1. SnBr2 [P-3m1]: LDA c33 25.14 GPa, c44 10.00 GPa, polycrystalline Poisson's ratio ν (Hill average) 0.303
2. lacunar spinel Mo4GaSe8, +1% isotropic strain within the (111) plane: PBEsol (remark: doubtful: the cells may differ in a second way, such as a distortion that only some of them made, so their differences needn't come from the stated change) largest local magnetic moment (spin contribution) 0.165 μB, E_strained − E_unstrained -2.691 meV atom⁻¹, avg. in-plane stress (+ = tension) 0.661 GPa, electronic DOS in a window of about ±0.4 eV centered on the Fermi energy 0.349 states/eV per atom
3. B1 InN: PBEsol electronic DOS in a window of about ±0.2 eV centered on the Fermi energy 0.009 states/eV per atom
4. PtSnWSe6 [P3m1], at 2 GPa: rev-vdW-DF2 (remark: doubtful) electronic DOS in a window of about ±0.2 eV centered on the Fermi energy 0.207 states/eV per atom
5. Al3PAsSb [Cm]: PBEsol minimum first-shell coordination distance d_min of As 2.462 angstrom, distance from As to its farthest first-shell neighbor 2.475 angstrom
6. LuCuO2 [R-3m], under an applied pressure of 1.5 GPa: PBEsol V/N 14 A^3/atom
7. WC-type NbN [P-6m2], [1-100], [11-20] shear strain component = +1.2%: PBEsol frequency of the lowest Γ-point optical mode (negative values denote imaginary frequencies) 523.7 cm-1
8. HfSi2C3 [P3m1]: PBEsol directional harmonic mean hole mass ⟨1/m_h*⟩⁻¹ 0.470 m_e
9. Sr2SnTiO6 [Fm-3m], +1.2% axial strain in the [110] direction: PET-OMAD-S+D3(BJ) (machine-learned potential) E_strained − E_unstrained 1.366 meV atom⁻¹, uniaxial stress (tension positive) 2.940 GPa
10. MgVAsO6 [Cm], under an applied pressure of 4.5 GPa: GLLB-SC (remark: doubtful) directional harmonic mean hole mass ⟨1/m_h*⟩⁻¹ 2.585 m_e
11. Mo3ReS4Se4 [P3m1], under an applied pressure of 2 GPa: PBE+D3(BJ) V/N 18 A^3/atom
12. MgScSe2I [I-4m2], at 4.5 GPa: LDA frequency of the lowest Γ-point optical mode (negative values denote imaginary frequencies) -35.43 cm-1
13. ordered Ga0.75Al0.25As [Amm2], [100], [010] shear strain component = +4.5%: PBEsol E_strained − E_unstrained 4.137 meV atom⁻¹, shear component of the stress tensor 1.288 GPa
14. TiS2 [P-3m1], +1.5% equibiaxial strain in (0001), other strain components zero: LDA mean magnitude of the group velocity on the Fermi surface 3.182 10⁵ m/s, E_strained − E_unstrained 4.531 meV atom⁻¹, avg. in-plane stress (+ = tension) 2.732 GPa
15. Co [Fm-3m]: PBE (remark: doubtful) V/N 10 A^3/atom; vs expt.: volume = 11.13 Å³/atom (291 K, diffraction)
16. Pb3GeSSe2Te, ultrathin sheet, uniaxial strain of +0.75% parallel to the shortest primitive vector: HSEsol theoretical direct band gap 1.526 eV